Computed values

crystal; symmetry; method; result; observed
CsAuS; Cmcm; r²SCAN+rVV10; "K/μ 2.36; longitudinal sound velocity v_L 2.21 km/s; shear-wave speed c_s 1.15 km/s; v_m 1.29 km/s; Debye temperature (Θ_D) 120 K; minimum lattice thermal conductivity 0.25 W/mK"; -
CsIrHF₆; P1; DFT-r2SCAN; "n-type DOS effective mass 21 mₑ; electron effective density of states (Nc) at 300 K 2.5e+21 cm⁻³; separation between the lowest conduction band and the next one of the same spin 2.49 eV; exchange splitting between the conduction band minima of the two spin channels 2.14 eV; m_dh* 19 mₑ; effective density of states at the valence band edge at 300 K 2e+21 cm⁻³"; -
Sr₃LaPt₂; C2/m; DFT-r2SCAN; "elastic constant C44 8.9 GPa; elastic constant C55 11.0 GPa; elastic constant C66 21.6 GPa; elastic constant C15 2.7 GPa; elastic constant C25 0.7 GPa; elastic constant C35 6.6 GPa"; -
SiO₂ (silicon(IV) oxide); P2₁/c; r²SCAN shifted to the HSE06 gap; "E_onset (direct absorption, α = 1/μm) 9.10 eV; computed absorption edge offset above E_g 1.60 eV; E_onset (direct absorption, α = 10/μm) 9.53 eV; direct contribution to the absorption coefficient at 589 nm 0.00 per μm; limiting efficiency of a 0.5-micrometre-thick solar cell based on the direct absorption spectrum 0.0 %"; -
C₄H₃O₂N₂I; P2₁; r²SCAN+rVV10; "d_NN(H–N) 1.02 Å; d_NN(C–H) 1.08 Å; d_NN(C–O) 1.23 Å; distance between nearest carbon atoms 1.36 Å; d_NN(C–I) 2.07 Å"; -
TiP4O12; C2/c; DFT-r2SCAN; "Ti 3d orbital occupancy per atom 1.9; DOS-weighted average of E − E_VBM over occupied Ti 3d states -4.63 eV; P 3p orbital occupancy per atom 1.1; DOS-weighted average of E − E_VBM over occupied P 3p states -6.35 eV; O 2p orbital occupancy per atom 4.9; DOS-weighted average of E − E_VBM over occupied O 2p states -3.64 eV"; -
Mg₃₀ZnFeO₃₂; P4/mmm; r²SCAN+U; μ_Fe 3.46 Bohr magnetons; -
SrCa₂Al₉; R3̄m; DFT-r2SCAN; "reflectance trough wavelength 410 nm; reflectance at the dip 64 %"; -
SrCaGa2Si2; P63/mmc; DFT-r2SCAN; volume 22.7 Å³ per atom; -
MgTaCo₂; P4/mmm; DFT-r2SCAN; "logarithmic volume derivative of the magnetic moment 1.43; bulk modulus 111 GPa"; -
Na₂DyTmSe₄; P2/m; r²SCAN+rVV10; energy spacing of the two uppermost valence bands 0.00 eV; -
SrFeRhP₂; I4̄m2; DFT-r2SCAN; "EFG V_zz (Sr) -2.51 ×10²¹ V/m²; quadrupole asymmetry parameter for strontium 0.02; magnitude of C_Q(Sr) 18.5 MHz; highest pure quadrupole resonance frequency of strontium 3.08 MHz; EFG V_zz (Fe) 2.65 ×10²¹ V/m²; quadrupole asymmetry parameter for iron 0.21"; -
FrTcF₈; P4/nmm; r²SCAN shifted to the HSE06 gap + SOC; "computed absorption edge offset above E_g 0.36 eV; E_onset (direct absorption, α = 10/μm) 3.67 eV; direct contribution to the absorption coefficient at 589 nm 0.00 per μm; limiting efficiency of a 0.5-micrometre-thick solar cell based on the direct absorption spectrum 5.5 %"; -
CuFeS₄; P2/m; DFT-r2SCAN; "R at λ = 450 nm 34 %; R at λ = 550 nm 33 %; R at λ = 633 nm 35 %; R at λ = 650 nm 35 %"; -
Mg₂AuZn; P4/mmm; DFT-r2SCAN; DOS at E_F with SOC 0.30 per eV per atom; -
Mg₃RuPd₂Ga₃; P6̄2m; DFT-r2SCAN; "average QTAIM charge of Mg 1.59 e; average QTAIM charge of Ru -1.28 e; average QTAIM charge of Pd -1.57 e; average QTAIM charge of Ga -0.12 e"; -
LaIrCuGa₅; Imm2; DFT-r2SCAN; "elastic constant C44 40.5 GPa; elastic constant C55 37.6 GPa; elastic constant C66 60.6 GPa"; -
Ni₁₂ZnGa₃; P4/mmm; DFT-r2SCAN; "d_NN(Ni–Ga) 2.49 Å; distance between nearest nickel atoms 2.50 Å; d_NN(Ni–Zn) 2.50 Å"; -
AcNiSb; P6₃/mmc; r²SCAN+rVV10; "d_NN(Ni–Sb) 2.57 Å; d_NN(Ac–Ni) 3.40 Å"; -
TiTaGe2Sb2; P4mm; DFT-r2SCAN; K_0 122 GPa; -
SrNi₅Si₂; Immm; DFT-r2SCAN; "Drude plasma energy ħΩ_p 3.71 eV; Fermi velocity v_F (rms) 3.65 ×10⁵ m/s; resistivity–mean free path product (ρλ) 14.4 ×10⁻¹⁶ Ω m²; lowest plasma frequency ω_p 2.85 eV; largest principal value of ω_p 4.71 eV; product of bulk resistivity and mean free path (ρ_0λ) along the optimal axis 9.82 ×10⁻¹⁶ Ω m²"; -
Fe₂NiSi; F4̄3m; DFT-r2SCAN; Fermi-level density of states 0.43 per eV per atom; -
Cs₂CuAmBr₆; Fm3̄m; r²SCAN+rVV10; DOS at E_F with SOC 0.40 per eV per atom; -
Ni₂B (dinickel boride); I4/mcm; DFT-r2SCAN; K_0 277 GPa; bulk modulus 236.8 GPa (powder, high-pressure X-ray diffraction)
Na₂LiCeBr₆; P2₁/c; r²SCAN+U; volume 29.2 Å³ per atom; -
Li₂Tl₂NiF₆; R3̄m; r²SCAN+U; volume 14.3 Å³ per atom; -
RbKHgO; Imm2; r²SCAN + SOC; "valence-band spin-splitting energy 40 meV; valence-band spin-splitting constant 0.60 eV Å; SOC-induced conduction-band spin splitting 84 meV"; -
Pd₂PtAg; R3̄m; DFT-r2SCAN; "average QTAIM charge of Pd -0.01 e; average QTAIM charge of Pt -0.10 e; average QTAIM charge of Ag 0.11 e"; -
Nb2VFe; P4/mmm; DFT-r2SCAN; "imaginary part of the dielectric constant due to interband transitions at 3 eV 21; imaginary part of the dielectric constant due to interband transitions at 5 eV 13"; -
C₁₆H₁₀CdN₆S₂; P1̄; DFT-HSE06; "computed smallest valence-to-conduction band separation at the same k-point 3.33 eV; computed band gap with SOC 3.23 eV"; -
Nb₃S; I4̄2m; DFT-r2SCAN; ΔH_f -0.57 eV/atom; -
Ca3NiGa2; Pnma; DFT-r2SCAN; "Ni 3d orbital occupancy per atom 9.0; DOS-weighted average of E − E_F over occupied Ni 3d states -1.76 eV; Ga 4s orbital occupancy per atom 1.6; DOS-weighted average of E − E_F over occupied Ga 4s states -6.10 eV; Ga 4p orbital occupancy per atom 3.1; DOS-weighted average of E − E_F over occupied Ga 4p states -1.59 eV"; -